Calculated properties

SnSTe (P3m1), two-dimensional crystal, 4-layer-thick film by vdW-DF-cx -> density of states within about 0.2 eV of the Fermi energy 0.348 states/eV per atom
Ru2Si (Pnma), (0 0 1) slab, 7.4-Å-thick slab by optB86b-vdW -> density of states within about 0.2 eV of the Fermi energy 0.973 states/eV per atom
LiPd2Cu (Fm-3m), (1 1 0) slab, 6.4-Å-thick slab by LDA (remark: doubtful) -> density of states within about 0.2 eV of the Fermi energy 0.559 states/eV per atom
PtPdGeSi (P21/m), (0 1 0) slab, 5.4-Å-thick slab by r2SCAN -> density of states within about 0.2 eV of the Fermi energy 0.450 states/eV per atom
Li2GaPTe, (110) film, about 10 Å thick (on the ordered crystal's own axes) by PBE (remark: doubtful) -> density of states within about 0.2 eV of the Fermi energy 0.268 states/eV per atom
ordered Sn0.5Ge0.5 (P-6m2), (0001) slab, H-terminated 7.2 Å slab by PBEsol -> density of states within about 0.2 eV of the Fermi energy 0.026 states/eV per atom
Nb3S4 (P63/m), (0001) slab, 5.0-Å-thick slab by PBEsol -> density of states within about 0.2 eV of the Fermi energy 0.409 states/eV per atom
CaMnSi (P4/nmm) by PBEsol -> density of states within about 0.2 eV of the Fermi energy 0.731 states/eV per atom, spin polarisation near the Fermi level -5.00 %, largest on-site spin moment 1.909 μ_B; vs observed: ordered moment = 3.3 μB (for Mn, roughly, by neutron diffraction)
ordered CuIn0.5Al1.5 (Fmm2), (1 1 0) slab, 8.6-Å-thick slab by PBE (remark: doubtful) -> density of states within about 0.2 eV of the Fermi energy 0.353 states/eV per atom
ordered MoAs0.5P0.5 (Pmn21), (1 0 0) slab, 6.5-Å-thick slab by WC -> density of states within about 0.2 eV of the Fermi energy 0.765 states/eV per atom
TiTaSi2 (R-3m), (11-20) slab, 7.2-Å-thick slab by PBE -> density of states within about 0.2 eV of the Fermi energy 0.784 states/eV per atom
In3Te4 (R-3m) by PBE+D3 -> density of states within about 0.2 eV of the Fermi energy 0.239 states/eV per atom
FePd (P63/mmc) by PBEsol -> density of states within about 0.2 eV of the Fermi energy 0.768 states/eV per atom, ⟨vF⟩ 3.778 10⁵ m/s, spin polarisation near the Fermi level -62.90 %, largest on-site spin moment 2.852 μ_B; vs observed: FePd (CuAu type, P4/mmm): ordered moment = 2.9 μB (for Fe, ordered state)
In2AlP3 (P-3m1), (10-10) surface, 9.9 Å film by PBE -> density of states within about 0.2 eV of the Fermi energy 0.263 states/eV per atom
IrNiSi2 (Pmn21) by PBE -> density of states within about 0.2 eV of the Fermi energy 0.182 states/eV per atom
BaSi2 (P6/mmm), (11-20) slab, 4.1-Å-thick slab by PBE+D3(BJ) -> density of states within about 0.2 eV of the Fermi energy 0.446 states/eV per atom
VTaC2 (R-3m) by PBE -> density of states within about 0.2 eV of the Fermi energy 0.423 states/eV per atom, ⟨vF⟩ 4.767 10⁵ m/s
ThCd2, (11-20) film, about 8 Å thick, with La for the outermost Th by r2SCAN (remark: doubtful) -> density of states within about 0.2 eV of the Fermi energy 0.837 states/eV per atom
NbN, film, in (10-10) orientation,, approximately 10 Å thick by PBEsol -> density of states within about 0.2 eV of the Fermi energy 0.502 states/eV per atom
WAlN2 (P3m1), (11-20) slab, 4.5-Å-thick slab by PBEsol -> density of states within about 0.2 eV of the Fermi energy 0.249 states/eV per atom
PbSiGe2 (R3m) by PBE+rVV10L -> density of states within about 0.2 eV of the Fermi energy 0.139 states/eV per atom
tetragonal Mn2As (P4/nmm), (0 0 1) slab, 6.3-Å-thick slab by PBE (remark: doubtful) -> density of states within about 0.2 eV of the Fermi energy 1.229 states/eV per atom, spin polarisation near the Fermi level -24.86 %, largest on-site spin moment 3.185 μ_B
SrN2 (I4/mmm), (0 0 1) slab, 12.6-Å-thick slab by PBE -> density of states within about 0.2 eV of the Fermi energy 0.562 states/eV per atom
Zr2TaC2N (I4/mmm) by LDA (VWN) -> density of states within about 0.2 eV of the Fermi energy 0.291 states/eV per atom
NbWGe2Si2, film, in (100) orientation,, about 12 Å thick, orientation given in the ordered crystal's axes, with platinum in place of the outermost germanium by rev-vdW-DF2 -> density of states within about 0.2 eV of the Fermi energy 0.523 states/eV per atom
MoGeSi (I4mm), (1 1 0) slab, 7.0-Å-thick slab by optB88-vdW -> density of states within about 0.2 eV of the Fermi energy 0.712 states/eV per atom
PbSnSe2Te (R3m) by rVV10 -> density of states within about 0.2 eV of the Fermi energy 0.408 states/eV per atom
delta-Pd2Al3, (0001) slab, 20.9-Å-thick slab by PBEsol -> density of states within about 0.2 eV of the Fermi energy 0.237 states/eV per atom
Cu2Al3 (P-3m1), (10-10) surface, 10.8 Å film by PBEsol+D3(BJ) -> density of states within about 0.2 eV of the Fermi energy 0.387 states/eV per atom
monoclinic Cr3Se4 by PBE -> density of states within about 0.2 eV of the Fermi energy 0.321 states/eV per atom, spin polarisation near the Fermi level 84.63 %, largest on-site spin moment 3.208 μ_B; vs observed: ordered moment = 3 μB (for Cr, 4.2 K, Cr II site)
RuNiGe2 (P21), (1 0 0) slab, 9.5-Å-thick slab by PBE+rVV10L -> density of states within about 0.2 eV of the Fermi energy 0.558 states/eV per atom
Cu3Au-type TaIr3, (1 1 1) slab, 9.1-Å-thick slab by r2SCAN -> density of states within about 0.2 eV of the Fermi energy 0.778 states/eV per atom